Sb [Pm-3m], at 2 GPa | DFT-LDA | mean Fermi velocity ⟨v_F⟩ 16.42 10⁵ m/s
MgCdZn2S4 [Amm2], +1.2% (010) biaxial strain | PET-OMat-S (machine-learned potential) | average volume per atom 22.7 Å³ per atom
rock-salt LuBi, +1.6% strain applied along the [111] axis | DFT (PBEsol) | lattice constant a 6.144 Å | ρ 11.00 g/cm^3 | mean distance to the closest neighbouring atom 3.072 Å | minimum first-shell coordination distance d_min of Bi 3.072 Å | largest Bi–ligand distance in the first coordination shell 3.072 Å | avg. transverse strain ε_T -0.515 %; vs expt.: unstrained LuBi (Fm-3m): a = 6.16 Å
TaNb3P4 [C2], -1.5% biaxial strain in the (001) plane | DFT (PBEsol) | average volume per atom 15.2 Å³ per atom
CsRbSCl6 [P4/nmm] | PET-MAD-S 1.6 (machine-learned potential) | G_VRH 8.85 GPa | Hill Young's modulus E_H 21.67 GPa | frequency of the highest optical mode at Γ in the computed cell 363.5 cm⁻¹ | relative energy vs. F-43m ordering -2.669 meV atom⁻¹ | polycrystalline Poisson's ratio ν (Hill average) 0.224 | longitudinal sound velocity v_l (polycrystalline) 2.899 km s⁻¹
InOBr [Pmmn], +4.5% strain applied along the [010] axis | PBE+D3(BJ) | average volume per atom 22.1 Å³ per atom
C15 HfZn2 [Fd-3m] | rev-vdW-DF2 | D(E) averaged from about 0.2 eV below to about 0.2 eV above E_F 1.165 states/eV per atom
Pb2BiTaO6 [Amm2], -2.25% biaxial (001) strain at constant perpendicular cell length | HSE06@PBE | theoretical VBM–CBM gap 1.99 eV
Na2TaNbO6 [Amm2] | DFT (PBE) | average volume per atom 12.7 Å³ per atom
SnSi9 [R3m], on the lattice of GeSi9 | SCAN | D(E) averaged from about 0.2 eV below to about 0.2 eV above E_F 0.060 states/eV per atom
Li2MgGeO4 [C2/m] | DFT (PBEsol) | lowest optical phonon frequency at Γ (imaginary shown as negative) 221.8 cm⁻¹
TiTaW2Mo4 [R-3m], -0.5% (0001) biaxial strain | SevenNet-0 (machine-learned potential) | average volume per atom 16.2 Å³ per atom
WMo3S3Te5 [Pm] | r2SCAN meta-GGA | hole effective mass m_h* harmonically averaged over directions 1.844 m_e
YNbCS [R3m] | optB88-vdW (remark: doubtful: it includes the strain energy of another functional's geometry) | formation enthalpy -1.19 eV per atom
AuHg3 [P63/mmc] | PBE+D3(BJ) (remark: doubtful) | D(E) averaged from about 0.2 eV below to about 0.2 eV above E_F 0.346 states/eV per atom
Bi2As4SeTe8 [Cm] | r2SCAN+rVV10 (remark: doubtful: it includes the strain energy of another functional's geometry) | formation enthalpy -0.08 eV per atom
BaAl2ZrO6 [I-42m] | rSCAN | hole effective mass m_h* harmonically averaged over directions 1.027 m_e
In4ScAlN6 [P3m1], at 5 GPa | r2SCAN meta-GGA | theoretical VBM–CBM gap 1.17 eV
YAl3B2N6 [Cm] | rev-vdW-DF2 | average volume per atom 10.7 Å³ per atom
LuTaO4 [I-4m2] | DFT (PBEsol) | average volume per atom 14.2 Å³ per atom; vs expt.: LuTaO4 (P2/c): volume 11.92 Å³/atom (diffraction)
TaSbO5 [Amm2] | DFT-LDA | hole effective mass m_h* harmonically averaged over directions 1.966 m_e
Al2S3 [R-3] | HSE03 | theoretical direct band gap 3.153 eV; vs expt.: Al2S3 (α, P61): band gap 4.1 eV (300 K)
PbSnO3 [Amm2] | DFT-LDA (remark: without LO-TO splitting) | highest-frequency Γ mode without LO–TO splitting 649 cm⁻¹
rutile-type WO2, in the IrO2 lattice | r2SCAN meta-GGA | mean distance to the closest neighbouring atom 1.928 Å | mean bond length between the W site and its 6 nearest neighbours 1.994 Å
TaW2SiGe5 [Cm] | DFT (PBEsol) | ρ 11.60 g/cm^3 | mean distance to the closest neighbouring atom 2.671 Å | lattice constant a 12.44 Å | b lattice parameter 4.674 Å | c-axis lattice parameter 4.724 Å | angle between the a and c axes of the conventional cell 101.6 deg
Pt4GeSi3 [Pm], +2.4% uniaxial strain along [100] | DFT (PBE) | D(E) averaged from about 0.2 eV below to about 0.2 eV above E_F 0.246 states/eV per atom | E_strained − E_unstrained 4.297 meV atom⁻¹ | σ (uniaxial, tension positive) 3.351 GPa
zinc-blende FeN [F-43m], +1.2% biaxial strain in the (001) plane | DFT (PBEsol) | theoretical VBM–CBM gap 0.00 eV
CrN [I4/mmm], -2.4% uniaxial deformation along [110], cell otherwise fixed | DFT (PBE) | net magnetic moment μ 0.00 Bohr magnetons per atom
TaNbCo3Cu3 [P-6m2], +2.4% biaxial (11-20) strain at constant perpendicular cell length | DFT (PBEsol) | theoretical VBM–CBM gap 0.00 eV
ZnAl [Cmmm] | rev-vdW-DF2 (remark: doubtful: it includes the strain energy of another functional's geometry) | formation enthalpy 0.08 eV per atom
Zr3Sc5Si8 [C2] | SevenNet-0 (machine-learned potential) | G_VRH 39.43 GPa | Hill Young's modulus E_H 105.9 GPa
3C-GeC, -1% (001) biaxial strain | r2SCAN meta-GGA | E_strained − E_unstrained 3.155 meV atom⁻¹ | mean biaxial stress (tension positive) -3.992 GPa